{"compound": "Si6 Ti2 W1", "space_group": "C222, No. 21", "method": "DFT-r2SCAN", "energy of formation [eV/atom]": -0.47}
{"compound": "F6 O4 S3", "space_group": "P1, No. 1", "method": "r2SCAN+D4", "energy of formation [eV/atom]": -1.56}
{"compound": "NaMn3SbO6", "space_group": "C2", "method": "r2SCAN+U", "energy of formation [eV/atom]": -1.90}
{"compound": "P2 Ru2 Y1", "space_group": "I4/mmm, No. 139", "method": "DFT-PBE", "energy of formation [eV/atom]": -1.05}
{"compound": "Cl3 H1 O2", "space_group": "P21, No. 4", "method": "r2SCAN+D4", "energy of formation [eV/atom]": -0.12}
{"compound": "Cl3 Li5 Na2 O2", "space_group": "I4/mmm, No. 139", "method": "DFT-r2SCAN", "energy of formation [eV/atom]": -1.97}
{"compound": "Ba1 O3 Pd1 Sr1", "space_group": "Imm2, No. 44", "method": "DFT-r2SCAN", "energy of formation [eV/atom]": -2.22}
{"compound": "Te3 Tl2", "space_group": "C2/c, No. 15", "experiment": "formation enthalpy = -90.2 kJ/mol, or -0.187 eV per atom (at 298 K, by electromotive force measurements)", "method": "DFT-r2SCAN", "energy of formation [eV/atom]": -0.23}
{"compound": "Co5 H1", "space_group": "P-1, No. 2", "method": "DFT-r2SCAN", "energy of formation [eV/atom]": 0.05}
{"compound": "Al1 B2 Hf2 Rh5", "space_group": "P4/mbm, No. 127", "method": "DFT-PBE", "energy of formation [eV/atom]": -0.88}
{"compound": "Nb1 Si1 Tc2", "space_group": "Fm-3m, No. 225", "method": "DFT-r2SCAN", "energy of formation [eV/atom]": -0.50}
{"compound": "Ag1 Au1 F8", "space_group": "C2/m, No. 12", "method": "DFT-PBE", "energy of formation [eV/atom]": -0.89}
{"compound": "Cs2LiPO4", "space_group": "Cmc21", "method": "DFT-HSE06", "energy of formation [eV/atom]": -2.32}
{"compound": "Cl3 Cr1 Na1", "space_group": "C2221, No. 20", "method": "r2SCAN+U", "energy of formation [eV/atom]": -1.60}
{"compound": "H1 Ir1 O2", "space_group": "Pmn21, No. 31", "method": "r2SCAN+rVV10", "energy of formation [eV/atom]": -0.85}
{"compound": "H2 Mn3 Na1 O6", "space_group": "C2/m, No. 12", "method": "DFT-r2SCAN", "energy of formation [eV/atom]": -1.80}